* LaYAl6 intermetallic (space group P-6m2, no. 187): SevenNet-l3i5 (machine-learned potential) volume per atom 21.0 Å³/atom
* MnNiS2 (manganese nickel sulfide) (space group R-3m, no. 166), (10-10) face, 3.8-Å-thick slab: LDA net spin moment 0.33 μ_B/atom
* Si2GeC (space group P-4m2, no. 115): GFN1-xTB (tight binding) bulk modulus K 125 GPa
* BiSe (bismuth selenide) (space group Fm-3m, no. 225): PBEsol volume per atom 27.8 Å³/atom [lab value: volume 26.87 Å³/atom (diffraction)]